DFT results

GeSiO2S2 [C2] by DFT-PBEsol (remark: doubtful) → hole effective mass (harmonic mean over directions) 2.093 m_e
trigonal HfSi$_{7}$C$_{8}$ [P3m1] by GFN1-xTB (tight binding) (remark: without LO-TO splitting) → highest phonon wavenumber at q = 0 (without LO–TO splitting) 857 cm^-1
rhombohedral TiSn$_{3}$S$_{8}$ [R$\bar{3}$m] by DFT-PBE → electron effective mass 0.63 m_e
rhombohedral Bi$_{2}$RuFeO$_{6}$ [R3], ε$_{biax}$ = -1% in the (11$\bar{2}$0) plane by DFT-PBEsol → net magnetic moment μ 0.39 μ_B/atom
orthorhombic In$_{2}$GaP$_{3}$ [Imm2], uniaxial strain ∥ [010]: +1.6% by GW (G0W0 from PBE) → computed smallest direct gap 1.454 eV
tetragonal TiRhAl$_{2}$ [I4/mmm], at the lattice parameters of TiCoAl$_{2}$ by DFT-PBE → DOS near E$_{F}$ (about ±0.2 eV) 0.765 states/eV per atom, Fermi velocity averaged over the Fermi surface 2.415 10⁵ m/s, spin polarisation near the Fermi level 74.99 %, largest atomic spin magnetic moment 0.833 Bohr magnetons
chalcopyrite CuGaSe$_{2}$, ε$_{biax}$ = -0.8% in the (001) plane by DFT-PBEsol → strain perpendicular to the (001) plane 0.966 %
hexagonal AlNbC$_{2}$ [P6$_{3}$mc] by DFT-r2SCAN → V/N 13.1 Å³ per atom
monoclinic InAl$_{5}$P$_{6}$ [Cm] by revPBE → computed smallest direct gap 1.962 eV
tetragonal Ce$_{3}$ZrO$_{8}$ [P4/mmm], P$\bar{4}$m2 before relaxation by DFT-PBEsol → calculated density 7.068 g/cc, mean nearest-neighbour distance 2.289 Å, lattice constant a 3.753 Å, unit-cell parameter c 10.67 Å, minimum pair distance r$_{min}$ around Zr sites 2.247 Å
orthorhombic Ti$_{3}$VSi$_{2}$Ge$_{2}$ [Pmmm], pressurized to 4 GPa by DFT-PBE → V/N 14.6 Å³ per atom
monoclinic NiPS$_{3}$ [C2/m], uniaxial strain ∥ [100]: +3% by PBE+D3(BJ) (remark: not the ground state) → lattice constant a 5.935 Å, lattice constant b 9.895 Å, unit-cell parameter c 6.447 Å, calculated density 3.435 g/cc, mean nearest-neighbour distance 2.123 Å, shortest S–X distance (X in the first shell) 2.049 Å [lab value: NiPS3 (monoclinic layered, C2/m): a = 5.816, b = 10.074, c = 6.621 Å (single crystal, 293 K, single-crystal XRD, on the paper's own axes)]
orthorhombic Ge$_{2}$ZrO$_{6}$ [Immm] by mBJ → electron effective mass 0.37 m_e
monoclinic Sn$_{4}$Hf$_{3}$GeN$_{8}$ [Pm], ε$_{biax}$ = +0.5% in the (100) plane by DFT (LDA) → lattice constant a 5.316 Å, lattice constant b 5.868 Å, unit-cell parameter c 7.983 Å, calculated density 7.968 g/cc, mean nearest-neighbour distance 2.016 Å, shortest Sn–X distance (X in the first shell) 2.172 Å
hexagonal ordered MgTe$_{0.5}$Se$_{0.5}$ [P$\bar{6}$m2] by DFT-PBE → C33 110.2 GPa, C44 17.58 GPa, Poisson's ratio (Voigt–Reuss–Hill average) 0.305, longitudinal sound speed in the polycrystalline material 4.333 km/s, transverse wave speed c$_{T}$ in a polycrystalline solid 2.295 km/s, elastic Debye temperature θ$_{D}$ 265.4 K
Ca2Zn2S3Se [P3m1] by DFT-PBE → bulk elastic modulus 46 GPa
orthorhombic SrTiSi$_{2}$ [Pmc2$_{1}$] by PW91 → DOS near E$_{F}$ (about ±0.2 eV) 0.849 states/eV per atom
cristobalite-type BAsO$_{4}$, ε$_{biax}$ = +3% in the (110) plane, all other strains zero by PET-MAD-S 1.6+D3(BJ) (machine-learned potential) → strain energy E$_{s}$ 9.685 meV/atom, average in-plane stress (tensile positive) 4.357 GPa
Fe2Ni [P-3m1] by PET-OMat-S (machine-learned potential) → V/N 11.5 Å³ per atom
TiTaNb4N6 [P3m1] by PET-OMat-S (machine-learned potential) → lowest Γ-point phonon frequency excluding acoustic modes (imaginary reported as negative) 71.57 cm^-1
spinel CoNi2S4 [Fd-3m], -1.2% biaxial strain in the (001) plane by DFT-PBEsol → V/N 13.9 Å³ per atom
monoclinic NaScZn$_{4}$As$_{4}$ [P2/m] by DFT-r2SCAN → V/N 19.5 Å³ per atom
BaSr2TiCrO8 [R3m] by DFT-PBEsol → computed smallest direct gap 1.516 eV
isoferroplatinum (FePt$_{3}$) by SevenNet-0 (machine-learned potential) (remark: not the ground state; without LO-TO splitting) → highest phonon wavenumber at q = 0 (without LO–TO splitting) 137 cm^-1